Simulation summary

r2SCAN meta-GGA gives Tl2HgSnTe4 (I-42m) a cell length a of 8.626 Å, a c lattice constant of 7.299 Å, a mass density of 7.574 g cm⁻³, a mean distance to the closest neighbouring atom of 3.009 Å and an average distance from Tl to its 10 nearest neighbors of 3.657 Å. Measurements on it find a = 8.397, c = 7.157 Å (175 K, diffraction).
r2SCAN+rVV10 gives aluminum-site zinc in Ga3AlP3Sb (Amm2) (1 in 4) a substitution energy E_sub of 0.7 eV.